Compound	Space group	System	Theory	Remark	Volume per atom [Å³ per atom]	experimental value
CsNa5As2 (cesium sodium arsenide)	Immm, orthorhombic	-	DFT (LDA)	-	31	-
Ga4AlP5 (gallium aluminum phosphide)	I-4m2, tetragonal	under 4.5 GPa	CHGNet 0.3.0 (machine-learned potential)	-	20	-
TiAgF6	P-1	-	DFT (PBEsol)	-	14	volume 14.10 Å³/atom (diffraction)
TiWPt2Si2 (titanium tungsten platinum silicide)	P21/m, monoclinic	-	DFT (r2SCAN)	-	15	-
Ga4TeSe3	P63mc	+1% uniaxial strain along [1-100]	rev-vdW-DF2	-	26	-
Sc2NbVO8 (scandium niobium vanadium oxide)	Amm2, orthorhombic	-	SevenNet-0 (machine-learned potential)	-	14	-
intermetallic Hf4MnRh3	P4/mmm, tetragonal	+1.6% strain applied along the [110] axis	hybrid DFT (HSE06)	-	17	-
Sr2BiSbO4BrCl	Pm, monoclinic	under 8 GPa	WC	-	19	-
VCo	Pm-3m	-1.5% uniaxial strain along [111]	DFT (PBEsol)	-	12	-
Cu3Al	Pmmn	-	EAM (force field)	doubtful: it relaxed to a cell whose proportions differ from the given one's by over 8%	13	-
Li4NCl	R-3m	+1.5% biaxial strain in the (10-10) plane	WC	-	13	-
intermetallic La3Cu2Ga4	C2/m, monoclinic	-	hybrid DFT (HSE06)	-	23	-
Pb2SnZnS4	P4/mmm	-	DFT (r2SCAN)	-	24	-
CdSO4	C2/c, monoclinic	-	DFT (PBEsol)	-	14	CdSO4 (Pmn21): volume 12.12 Å³/atom (diffraction)
SrB2PbO6	R-3, rhombohedral	biaxially strained by +1.5% in the (0001) plane	DFT (PBEsol)	-	13	-
HfTaVN3 (hafnium tantalum vanadium nitride)	P3m1, trigonal	-	DFT (r2SCAN)	-	10	-